DFT results

crystal & symmetry & functional & V/N [A^3/atom] & experimental value \\
\hline
PdNi$_{2}$Ge$_{2}$Si & P4mm, #99 & HSE06 & 13.9 & - \\
PdCu$_{2}$Sn$_{2}$ & P$\bar{6}$m2, #187 & r²SCAN & 18.0 & - \\
Nb2TiVS5O3 & Cm & PBEsol & 16.2 & - \\
Ba$_{2}$Sr$_{4}$Bi$_{3}$O$_{2}$ & I4/mmm, #139 & PBEsol & 31.8 & - \\
Cs$_{4}$H$_{3}$Br & Pmmm, #47 & LDA & 33.9 & - \\
YZnFeO$_{6}$ & P312, #149 & SevenNet-l3i5 (machine-learned potential) & 11.9 & - \\
Sc$_{6}$Pt$_{4}$AlGa & C2/m, #12 & r²SCAN & 18.9 & - \\
V$_{4}$N$_{2}$PAs & P$\bar{6}$m2, #187 & PET-OMat-S (machine-learned potential) & 11.5 & - \\
PtAlIn$_{3}$Ga & I2$_{1}$2$_{1}$2$_{1}$, #24 & r²SCAN & 21.7 & - \\
LaTaO4 & C2/c & MACE-MPA-0+D3(BJ) (machine-learned potential) & 13.8 & LaTaO4 (Cmc21): volume = 13.63 Å³/atom (diffraction) \\
CaSnO$_{3}$ & Cmcm, #63 & PET-OMAD-S (machine-learned potential) & 12.1 & CaSnO3 (Pm-3m): volume = 10.97 Å³/atom (diffraction) \\
InGaAl10N10As2 & #1 & r²SCAN & 12.5 & - \\
ZrRh & Cmcm, #63 & BLYP & 19.1 & ZrRh (Pm-3m): volume = 17.89 Å³/atom (diffraction) \\
Li3In2 & R-3m & AM05 & 18.7 & volume = 19.18 Å³/atom (diffraction) \\
TlCl$_{2}$Br & Cm, #8 & HSE06+D3 & 31.1 & - \\
MgWO4 & C2/c & PET-OMat-S+D3(BJ) (machine-learned potential) & 12.2 & MgWO4 (P2/c): volume = 11.00 Å³/atom (diffraction) \\